Simulation summary

* ordered Mg2Sn0.25Si0.25Ge0.5 (space group #139): LDA volume 21.6 Å³/atom
* lanthanum manganese niobium oxide (LaMn2NbO6) (space group #7): PBE+U volume 12.8 Å³/atom
* strontium titanium tin oxide (Sr2TiSnO6) (space group #87), under uniaxial strain of -0.8% in the [001] direction: PBEsol volume 12.5 Å³/atom
* ordered NbS1.5Se0.5 (space group #156), pressure: 1.5 GPa: r2SCAN+D3(BJ) volume 19.5 Å³/atom
* hafnium phosphide (Hf2P) (space group #189), +3% (0001) biaxial strain: r2SCAN volume 18.1 Å³/atom
* SnZnGe2N4 (space group #8): PBEsol volume 13.3 Å³/atom
* ordered In0.5Ga0.5N (space group #156), under uniaxial strain of -3% in the [11-20] direction: PBE+D3 volume 13.7 Å³/atom
* Pb2TiHfO6 (space group Pmm2), -3% biaxial strain in the (001) plane: PET-OMat-S (machine-learned potential) volume 14.3 Å³/atom
* chromium manganese nickel oxide (Cr5Mn5Ni2O16) (space group #8): PBE+U volume 11.2 Å³/atom
* BaCoPO5 (space group #5): PBE+U volume 14.9 Å³/atom
* magnesium tin oxide (MgSn2O5) (space group #63), under uniaxial strain of -1% in the [010] direction: rigid-ion Morse (force field) volume 12.9 Å³/atom
* GeBiSbS4 (space group #119), pressure: 2 GPa: MACE-MPA-0 (machine-learned potential) volume 23.3 Å³/atom
* CdSbS2Br (space group #12), under uniaxial strain of -1.5% in the [100] direction: r2SCAN volume 25.1 Å³/atom [experiment: unstrained CdSbS2Br (C2/m): volume 24.56 Å³/atom (293 K, diffraction)]
* Al2SiO5 (space group #15): rigid-ion Morse (force field) volume 8.5 Å³/atom [experiment: Al2SiO5 (P-1): volume 9.17 Å³/atom (diffraction)]
* MoSSe (space group P-6m2): GFN1-xTB (tight binding) (remark: doubtful: it relaxed to a cell whose proportions differ from the given one's by over 8%) volume 19.0 Å³/atom
* SnGeSi (space group #8), -0.8% (001) biaxial strain: GFN1-xTB (tight binding) volume 25.6 Å³/atom
* barium iron niobium oxide (Ba2FeNbO6) (space group #139): PBEsol volume 13.1 Å³/atom
* strontium yttrium vanadium oxide (SrYV2O6) (space group #31): PBE+U volume 11.8 Å³/atom
* lead hafnium tantalum oxide (Pb2HfTaO6) (space group #123): revPBE volume 14.3 Å³/atom
* Ga2NAs (space group P-4m2): LDA volume 15.9 Å³/atom
* tetragonal SrHfO3 (space group I4/mcm), -2.25% biaxial strain in the (001) plane: MACE-MPA-0+D3(BJ) (machine-learned potential) volume 13.3 Å³/atom
* MnFePd6 intermetallic (space group #123): PET-OMat-S (machine-learned potential) volume 14.9 Å³/atom
* ordered NiGe0.5Si0.5 (space group #26), -1% (010) biaxial strain: PBE volume 12.8 Å³/atom
* Sn (space group #194): LDA volume 34.3 Å³/atom [experiment: Sn (I41/amd): volume 27.05 Å³/atom (diffraction)]